Calculated properties

## AlN7Sc6 (No. 139)
PBEsol results
shear modulus (Hill average): 166.5 GPa
Young's modulus (Hill average): 396.9 GPa
elastic constant C11: 438.6 GPa
elastic constant C12: 85.09 GPa
elastic constant C13: 115.4 GPa
elastic constant C33: 422.7 GPa

## Mg2NbPd3 (No. 123), -1% biaxial strain in the (100) plane
vdW-DF results
computed band gap: 0.00 eV

## strontium hafnate (SrHfO3) (No. 63), -1.5% biaxial strain in the (001) plane
HSE06 results
computed smallest direct gap: 4.854 eV
experimental value: SrHfO3 (Pnma): band gap = 6.1 eV (film, spectroscopic ellipsometry)

## AgO5PZr (No. 15)
r2SCAN results
mean electron effective mass: 0.55 m_e